{"formula": "β-brass (ZnCu)", "sg": "#221", "xc": "GGA-PBEsol", "lattice constant a [Å]": 2.912, "experimental value": "a = 2.94 Å (β-brass, CsCl type, 298 K)"}
{"formula": "FePt3", "sg": "#123", "xc": "GGA-PBE", "lattice constant a [Å]": 3.923, "lattice constant c [Å]": 3.875}
{"formula": "RbSO2F (rubidium fluorosulfite)", "sg": "#11", "case": "substitutional hydrogen on the oxygen site (HO), 25% H doping", "xc": "r²SCAN", "lattice constant a [Å]": 5.046, "lattice constant b [Å]": 5.595, "lattice constant c [Å]": 6.751, "mean distance from the doped site to its nearest neighbour [Å]": 1.372, "change in volume per atom [%]": -3.686}
{"formula": "LuScAlN3", "sg": "Imm2", "xc": "r²SCAN", "lattice constant a [Å]": 3.126, "lattice constant b [Å]": 4.576, "lattice constant c [Å]": 9.390, "density [g/cm³]": 7.144, "mean distance to the nearest neighbour [Å]": 2.149, "shortest distance between two atoms [Å]": 2.088}
{"formula": "Bi2InTl", "sg": "#51", "xc": "r²SCAN", "lattice constant a [Å]": 4.836, "lattice constant b [Å]": 5.200, "lattice constant c [Å]": 10.01}
{"formula": "VMoS4", "sg": "#187", "xc": "PBE+D3(BJ)", "lattice constant a [Å]": 3.146, "lattice constant c [Å]": 11.81}
{"formula": "pyrite iridium(IV) oxide", "xc": "r²SCAN", "lattice constant a [Å]": 4.902}
{"formula": "AlGaO3", "sg": "#155", "case": "substitutional cobalt on the gallium site (CoGa), 25% Co doping", "xc": "GGA-PBEsol", "lattice constant a [Å]": 4.861, "lattice constant c [Å]": 13.16, "mean distance from the doped site to its 6 nearest neighbours [Å]": 1.929, "change in volume per atom [%]": -1.840}
{"formula": "Co9MoTa2", "sg": "#166", "xc": "GGA-PBEsol", "lattice constant a [Å]": 5.063, "lattice constant c [Å]": 18.42, "density [g/cm³]": 12.04, "mean distance to the nearest neighbour [Å]": 2.452, "shortest distance between two atoms [Å]": 2.408}
{"formula": "FeB-type titanium monoboride", "xc": "GGA-PBE", "lattice constant a [Å]": 6.112, "lattice constant b [Å]": 3.053, "lattice constant c [Å]": 4.568, "experimental value": "a = 6.14, b = 3.06, c = 4.57 Å (polycrystal, Debye-Scherrer X-ray powder diffraction, on the paper's own axes)"}
{"formula": "AlGaMgO4", "sg": "R3m", "case": "Ge substituting for Al, 1 in 4", "xc": "GGA-PBE", "lattice constant a [Å]": 3.208, "lattice constant c [Å]": 25.61, "mean distance from the doped site to its 6 nearest neighbours [Å]": 2.186, "change in volume per atom [%]": 2.264}
{"formula": "SnGeO4", "sg": "#65", "xc": "GGA-PBEsol", "lattice constant a [Å]": 6.450, "lattice constant b [Å]": 6.562, "lattice constant c [Å]": 3.060}
{"formula": "Sn2S3Se", "sg": "#26", "case": "substitutional bismuth on the selenium site (BiSe), 1 in every 4 substituted", "xc": "PBE+D3(BJ)", "lattice constant a [Å]": 3.695, "lattice constant b [Å]": 6.426, "lattice constant c [Å]": 12.00, "mean distance from the doped site to its 3 nearest neighbours [Å]": 3.073, "change in volume per atom [%]": 1.261}
{"formula": "Ni3Co3FeGe", "sg": "#99", "case": "substitutional chromium on the iron site (CrFe), 1 in every 4 substituted", "xc": "GGA-PBEsol", "remark": "doubtful", "lattice constant a [Å]": 3.504, "lattice constant c [Å]": 6.977, "mean distance from the doped site to its 12 nearest neighbours [Å]": 2.444, "change in volume per atom [%]": -0.300}
{"formula": "InAl3N4", "sg": "#221", "case": "substitutional carbon on the nitrogen site (CN) (next to 6 Al), 6.25% C doping", "xc": "DFT-LDA", "lattice constant a [Å]": 4.228, "mean distance from the doped site to its 6 nearest neighbours [Å]": 2.088, "change in volume per atom [%]": 0.275}
{"formula": "Pt2NbSi3", "sg": "#26", "xc": "r²SCAN", "lattice constant a [Å]": 3.555, "lattice constant b [Å]": 9.363, "lattice constant c [Å]": 5.520}